Task: estimate the HSE06 result for LiRhHfO4 [Imma].
Answer: net magnetization 0.00 μB/atom

Task: estimate the r²SCAN result for CsN [Immm].
Answer: net magnetization 0.00 μB/atom

Q: What does r²SCAN give for PrAl2Si2 [P-3m1] (remark: 4f moments left out)?
A: The net magnetization is 0.00 μB/atom.

Q: What does r²SCAN give for Sn(PO4)F [Pnma]?
A: The net magnetization is 0.00 μB/atom.

Task: estimate the HSE06 result for Y6TeO12 [R-3].
Answer: net magnetization 0.00 μB/atom

Q: What does r2SCAN+rVV10 give for CaGa2S4 [Cccm]?
A: The net magnetization is 0.00 μB/atom.

Task: estimate the r2SCAN+rVV10 result for BaSnSb2 [Pnma].
Answer: net magnetization 0.00 μB/atom

Q: What does r2SCAN+U give for Sr3FeSi2O8 [Pmc21]?
A: The net magnetization is 0.00 μB/atom.

Task: estimate the HSEsol result for CuIn5S8 [F-43m].
Answer: net magnetization 0.00 μB/atom

Q: What does r²SCAN give for L12 Fe3Pt?
A: The net magnetization is 2.34 μB/atom.
Measurements on it find a saturation moment per atom of 2.15 μB.

Q: What does r²SCAN give for TiMnFe4 [F-43m]?
A: The net magnetization is 1.88 μB/atom.

Task: estimate the r²SCAN result for MgB [R-3m].
Answer: net magnetization 0.00 μB/atom

Task: estimate the r²SCAN result for Pd2InO4 [I41/a].
Answer: net magnetization 0.00 μB/atom

Q: What does r2SCAN+U give for 6H-Ba3Fe2WO9?
A: The net magnetization is 0.00 μB/atom.

Q: What does HSE06 give for InCl2 [Pnna]?
A: The net magnetization is 0.00 μB/atom.

Task: estimate the r²SCAN result for RaTa8O14 [Pbam].
Answer: net magnetization 0.00 μB/atom